{"formula": "Rh7Ga", "sg": "Fm-3m", "case": "neutral B interstitial, 32-atom cell, Ga-rich", "xc": "PBEsol", "remark": "doubtful", "formation energy [eV]": 0.35}
{"formula": "SeSnTeZn", "sg": "P6_3mc", "case": "nanosheet, 2-layer", "xc": "rVV10", "cleavage energy [J/m²]": 0.41}
{"formula": "Zr4Ta2C5", "sg": "C2/m", "case": "N substituting for C (site 2 of 3), 1 in 15", "xc": "r²SCAN+SOC", "remark": "doubtful: it includes the strain energy of another functional's geometry", "substitution energy [eV]": -1.48}
{"formula": "As4K7Nb", "sg": "Pmn2_1", "case": "Sr_K center (3-fold site), 1 out of 14", "xc": "PBEsol", "net spin moment of the cell [μB]": 1, "largest spin moment on one atom [μB]": 0.170}
{"formula": "AlCd2Ir2Sn3", "sg": "Cm", "xc": "PBEsol", "formation energy [eV per atom]": -0.25}
{"formula": "La2PdCuGe2", "sg": "P-6m2", "xc": "r²SCAN", "lattice constant a [Å]": 4.313, "lattice constant c [Å]": 8.450}
{"formula": "AgGaSr2", "sg": "P4/mmm", "case": "(110) surface plane, 13.5-Å-thick slab", "xc": "r²SCAN", "calculated band gap [eV]": 0.00}
{"formula": "CHfMoN", "sg": "P31m", "case": "Bi_Mo center (3-fold site), 1 out of 9", "xc": "r²SCAN+SOC", "remark": "doubtful: it includes the strain energy of another functional's geometry", "substitution energy [eV]": 2.59}
{"formula": "SrNiF6", "sg": "R-3m", "xc": "PBEsol+U", "volume [Å³ per atom]": 12.2, "lab value": "volume = 12.02 Å³/atom (diffraction)"}
{"formula": "Cl6LiNaPb2", "sg": "R3", "xc": "HSE06", "lattice constant a [Å]": 7.109, "lattice constant c [Å]": 18.72, "density [g/cm³]": 3.995, "mean distance to the nearest neighbour [Å]": 2.687, "mean distance from Cl to its 4 nearest neighbours [Å]": 2.820}
{"formula": "BiCd2SbTl6", "sg": "Pm", "xc": "r²SCAN", "volume [Å³ per atom]": 29.0}
{"formula": "B4Ir5Sc2", "sg": "Fmmm", "case": "neutral v_B center, 33-atom supercell", "xc": "r²SCAN", "density of states within about 0.4 eV of the Fermi level [states/eV per atom]": 0.261}